Computed values

Crystal	Symmetry	observed	Functional	Volume [Å³ per atom]
Ti3MoC4	R-3m, #166	-	r²SCAN	10.1
La3Ga2AlCr2O12	I41/acd, #142	-	r²SCAN	12.5
double perovskite LiLa2NbO6	-	-	r²SCAN	12.9
IrSnP	Pmn21, #31	-	HSE06	17.8
NaBi3S5	C2/m, #12	-	r2SCAN+rVV10	25.0
BiTaO4	C2/c	BiTaO4 (Pnna): volume 13.72 Å³/atom (diffraction)	r2SCAN+rVV10	13.7
CHB	P4/nmm, #129	-	r2SCAN+rVV10	6.9
LaZrN2	Fd-3m	-	r²SCAN	14.7